DFT results

Task: estimate the MS-B86bl result for BaGeO6Os [P312, no. 149].
Answer: atomic volume 15 Å3/atom

Task: estimate the DFT-HSE06 result for Cd3In [Pm-3m, no. 221] (+0.8% equibiaxial strain in (001)).
Answer: calculated bandgap energy 0.0 eV

Task: estimate the DFT (LDA) result for I6NbZr [P-31m, no. 162] (remark: doubtful: a missing or small moment may come from starting with too little spin, or none).
Answer: DOS within ~0.2 eV of E_F 0.955 states/eV per atom

Q: What does r2SCAN+SOC give for Cu3Ta2Ti2 [P3m1, no. 156]?
A: The calculated bandgap energy is 0.0 eV.

Task: estimate the DFT-r2SCAN result for C3In5N [P6_3mc, no. 186].
Answer: lattice parameter a 3.708 Å, lattice parameter c 25.34 Å, D_calc 6.869 g/cm³ and mean nearest-neighbour (NN) spacing 2.198 Å

Q: What does PET-MAD-S 1.6 (machine-learned potential) give for Bi2IInS4 [C2/m, no. 12]?
A: The atomic volume is 27 Å3/atom.

Q: What does PET-MAD-S 1.6 (machine-learned potential) give for NbPd8Ti [P4/m, no. 83] (at a pressure of 6 GPa)?
A: The atomic volume is 15 Å3/atom.

Task: estimate the PBEsol+D3(BJ) result for O2Sn [Ama2, no. 40].
Answer: conduction-band effective mass 0.46 m₀
When O2Sn (P42/mnm) is measured, the electron mass is 0.3 m_e (density-of-states).

Task: estimate the DFT-PBEsol result for BaGaSiF [P4/nmm].
Answer: DOS within ~0.2 eV of E_F 0.139 states/eV per atom

Task: estimate the LAK result for Bi2Ge3Te6 [R3m, no. 160] (at a pressure of 0.5 GPa) (remark: doubtful: the average over energy may be far from the value at the Fermi level itself, and can even change the other way).
Answer: DOS within ~0.4 eV of E_F 0.268 states/eV per atom

Q: What does PET-OMat-S (machine-learned potential) give for VAu2 [Cmcm]?
A: The atomic volume is 17 Å3/atom.
As measured, it has a volume of 15.93 Å³/atom (diffraction).

Task: estimate the DFT-r2SCAN result for AlLa2Pd [P4/mmm, no. 123] (remark: doubtful: it relaxed to a cell whose proportions differ from the given one's by over 8%).
Answer: atomic volume 26 Å3/atom

Task: estimate the rVV10 result for C12H12Br4CuN2 [P-1, no. 2] (+1.6% equibiaxial strain in (100)).
Answer: strain-induced change in total energy 0.409 meV per atom and mean in-plane stress (negative in compression) 0.323 GPa

Task: estimate the DFT-PBEsol result for N4Zr5 [R-3m, no. 166].
Answer: DOS within ~0.2 eV of E_F 0.511 states/eV per atom

Task: estimate the DFT-HSE06 result for ordered Rb0.75K0.25InSbH [R3m, no. 160].
Answer: calculated E_g^dir 1.393 eV

Task: estimate the DFT (LDA) result for AlCu10Pt [P-62m, no. 189].
Answer: calculated bandgap energy 0.0 eV

Task: estimate the optB86b-vdW+U result for BiGd4O4Sb [P4/mmm, no. 123].
Answer: magnetic moment per atom 2.8 μB per atom

Q: What does DFT-PBEsol give for CuPdSc2 [Fm-3m, no. 225]?
A: The DOS within ~0.2 eV of E_F is 0.731 states/eV per atom, the mean magnitude of the group velocity on the Fermi surface is 4.900 10⁵ m/s, the ν (Hill average) is 0.335, the aggregate compressional wave velocity V_P is 5.124 km s⁻¹, the transverse sound velocity v_t of the polycrystalline aggregate is 2.553 km s⁻¹ and the Debye characteristic temperature from elastic data is 331.4 K.

Task: estimate the TASK result for O4Pb2Sn [I4/mmm, no. 139] (at a pressure of 3 GPa).
Answer: energy at which optical absorption first reaches 10 per micrometre 3.819 eV, 589 nm reflectivity 16.04 %, index of refraction n for 589 nm light 2.336, extinction coefficient κ (λ = 589 nm) 0.000, index of refraction n for 193 nm light 2.508 and extinction coefficient κ (λ = 193 nm) 1.375
As measured, O4Pb2Sn (lead-tin yellow type I, P42/mbc) at ambient pressure has a refractive index of 2.29 (at 589 nm).

Q: What does r2SCAN-L give for Cu3CS4 [I-42m] (+1% uniaxial strain along [001]) (remark: doubtful: the average over energy may be far from the value at the Fermi level itself, and can even change the other way)?
A: The DOS within ~0.2 eV of E_F is 0.650 states/eV per atom.

Q: What does CAM-B3LYP give for O3TeZn4 [I-42m, no. 121] (remark: doubtful)?
A: The calculated E_g^dir is 4.180 eV.

Q: What does DFT-r2SCAN give for Cl3CrFTl2 [Immm, no. 71]?
A: The atomic volume is 25 Å3/atom.

Task: estimate the DFT-PBEsol result for ordered Li3As0.5Sb0.5 [P-6m2, no. 187].
Answer: conduction-band effective mass 0.28 m₀

Task: estimate the DFT-PBEsol result for FeK2O4 [Cmcm, no. 63].
Answer: D_calc 2.679 g/cm³, mean nearest-neighbour (NN) spacing 1.954 Å, lattice parameter a 6.043 Å, b lattice parameter 10.07 Å, lattice parameter c 8.070 Å and K-site bond distance averaged over the first neighbor shell 2.709 Å
Experimentally, FeK2O4 (Pnma) has a density of 2.829 g/cm³.